Calculations on tetragonal RbAuS₂ (space group P4/mbm) with LDA yield a volume of 24.7 Å³ per atom.

With HSE06+D3, we obtain for monoclinic Si₂SSe₃ (space group Cm) a volume of 29.1 Å³ per atom.

Calculations on monoclinic Sr₂Ni₂In₅Sn (space group C2) with r²SCAN+rVV10 yield a volume of 24.0 Å³ per atom.

With r²SCAN, we obtain for tetragonal MgInAlTe₄ (space group I4̄) (uniaxial [100] strain of -1%) a volume of 34.2 Å³ per atom.

Calculations on cubic YPdAs (space group F4̄3m) with GGA-PBEsol yield a volume of 20.8 Å³ per atom.

Calculations on half-Heusler LiZnAs (space group F4̄3m) with LDA yield a volume of 16.3 Å³ per atom.

Calculations on triclinic AuInTe₂ (space group P1) (-0.8% (001) biaxial strain) with HSE yield a volume of 33.0 Å³ per atom.

With r²SCAN, we obtain for Co2AgAl2 (space group C2/m) (remark: doubtful) a volume of 13.8 Å³ per atom.

Calculations on ZrS2 (space group P21/c) with LDA yield a volume of 19.4 Å³ per atom.

With GGA-PBEsol, we obtain for cubic RhNiZn₂ (space group Fm3̄m) a volume of 12.4 Å³ per atom.

With GGA-PBEsol, we obtain for tetragonal SrNi₂Si₂N (space group I4/mmm) (uniaxial [100] strain of +2%) a volume of 14.4 Å³ per atom.

With GGA-PBEsol, we obtain for zinc-blende HgSe (space group F-43m) a volume of 28.8 Å³ per atom. Measurements on it find a volume of 27.98 Å³/atom (diffraction).